{"compound": "cubic antiperovskite Mn3AgN", "method": "r²SCAN", "total magnetic moment per atom [Bohr magnetons per atom]": 2.19}
{"compound": "UAu3Si", "space_group": "#107", "method": "PBE", "enthalpy of formation [eV per atom]": -0.18}
{"compound": "WRuB4", "space_group": "#59", "method": "PBE", "D_calc [g/cm^3]": 9.82, "crystal binding energy relative to isolated atoms [eV per atom]": 7.03, "electronic DOS g(E_F) [per eV per atom]": 0.20}
{"compound": "rock-salt silver(I) bromide", "space_group": "#225", "method": "DD-RSH-CAM with spin-orbit coupling", "theoretical difference between the lowest direct and fundamental band gaps (E_dir − E_g) in DD-RSH-CAM [eV]": 1.40}
{"compound": "LaThPS3", "space_group": "#11", "method": "r²SCAN", "bulk elastic modulus [GPa]": 87}
{"compound": "Se", "space_group": "R-3", "method": "r²SCAN+rVV10", "mean atomic volume [Å3/atom]": 27.2, "lab value": "volume = 27.51 Å³/atom (diffraction)"}
{"compound": "CuNbBr6", "space_group": "#1", "method": "r²SCAN+D4", "mean atomic volume [Å3/atom]": 29.2}
{"compound": "LiYB2C6", "space_group": "#187", "method": "r²SCAN", "D_calc [g/cm^3]": 3.17, "E_compound − E_competing phases [meV per atom]": 159, "crystal binding energy relative to isolated atoms [eV per atom]": 6.55, "electronic DOS g(E_F) [per eV per atom]": 0.15}
{"compound": "HgAu2S2", "space_group": "P212121", "method": "r²SCAN with spin-orbit coupling", "bandgap computed using r2SCAN with SOC [eV]": 0.96}
{"compound": "Ni5Al6Si4", "space_group": "#139", "method": "r²SCAN", "total magnetic moment per atom [Bohr magnetons per atom]": 0.00}
{"compound": "Cs2TlPI6", "space_group": "Fm-3m", "method": "HSE06", "theoretical direct band gap [eV]": 0.97}
{"compound": "Nb2Si", "space_group": "#140", "method": "r²SCAN", "mean atomic volume [Å3/atom]": 16.3}
{"compound": "CrCo4Ga2Si", "space_group": "#123", "method": "r²SCAN", "shear modulus G [GPa]": 99, "tensile modulus [GPa]": 256}
{"compound": "LiCo5", "space_group": "#12", "system": "transition: Curie", "method": "PBE force theorem", "force-theorem Weiss temperature [K]": 1715, "width of the magnon spectrum from force-theorem calculations [meV]": 916, "coefficient D of the long-wavelength magnon dispersion ħω ≈ Dq² from the force theorem [meV Å²]": 721}
{"compound": "LuHfCu3Al", "space_group": "#186", "method": "r²SCAN", "total magnetic moment per atom [Bohr magnetons per atom]": 0.00}
{"compound": "TlVMo3S8", "space_group": "#194", "method": "r²SCAN+rVV10", "mean atomic volume [Å3/atom]": 22.1}
{"compound": "Prussian blue analogue CsMnCr(CN)6", "method": "r²SCAN", "maximum local magnetic moment [Bohr magnetons]": 4.20, "saturation magnetisation μ_0M_s [T]": 0.07, "energy of the lowest non-ferromagnetic order relative to the ferromagnetic state [meV per magnetic atom]": -42}
{"compound": "Y2CuTe3Cl", "space_group": "P3m1", "method": "r²SCAN+rVV10", "mean atomic volume [Å3/atom]": 29.3}
{"compound": "CdBeTe2", "space_group": "#33", "method": "r²SCAN", "enthalpy of formation [eV per atom]": -0.49}
{"compound": "GdTiNbN4", "space_group": "#24", "method": "r²SCAN", "maximum local magnetic moment [Bohr magnetons]": 6.85, "saturation magnetisation μ_0M_s [T]": 0.00, "energy of the lowest non-ferromagnetic order relative to the ferromagnetic state [meV per magnetic atom]": -1}
{"compound": "LiH (lithium hydride)", "space_group": "#225", "method": "DD-RSH-CAM", "theoretical difference between the lowest direct and fundamental band gaps (E_dir − E_g) in DD-RSH-CAM [eV]": 0.00}
{"compound": "NpRh2Si2", "space_group": "#69", "method": "PBE", "total magnetic moment per atom [Bohr magnetons per atom]": 0.00}
{"compound": "Be11B2C5", "space_group": "#156", "method": "r²SCAN+rVV10", "D_calc [g/cm^3]": 2.48, "E_compound − E_competing phases [meV per atom]": 44, "crystal binding energy relative to isolated atoms [eV per atom]": 5.44}
{"compound": "Li3Bi", "space_group": "R3m", "method": "PBE", "enthalpy of formation [eV per atom]": -0.53, "lab value": "Li3Bi (Fm-3m): formation enthalpy = -234 kJ/mol"}